How well do first-principles methods describe K2TaCl6 (Fm-3m)?

Formation energy: calculated: PBE -1.652 eV/atom; r2SCAN -1.844 eV/atom; MACE-MPA-0 (machine-learned potential) -1.753 eV/atom; SevenNet-l3i5 (machine-learned potential) -1.666 eV/atom; PBEsol -1.665 eV/atom; r2SCAN+rVV10 -1.952 eV/atom; LDA -1.803 eV/atom | experiment: -1684 kJ/mol, or -1.939 eV/atom (formation enthalpy, powder, 298.15 K, National Bureau of Standards evaluation of thermochemical measurements)
Lattice constant a: calculated: PBEsol 9.765 Å; LDA 9.5 Å; r2SCAN 9.87 Å | experiment: 9.978 Å (single crystal, 298 K, single-crystal X-ray diffraction)
Volume: calculated: r2SCAN 26.71 Å³/atom; PET-OMat-S (machine-learned potential) 28.75 Å³/atom; PBE 26.98 Å³/atom; PBEsol 25.72 Å³/atom; MACE-MPA-0 (machine-learned potential) 29.05 Å³/atom; LDA 23.8 Å³/atom; PET-OMAD-S (machine-learned potential) 26.03 Å³/atom; SevenNet-l3i5 (machine-learned potential) 29.53 Å³/atom; r2SCAN+rVV10 26.14 Å³/atom; PET-MAD-S 1.6 (machine-learned potential) 26.93 Å³/atom | experiment: 27.72 Å³/atom (293 K, diffraction)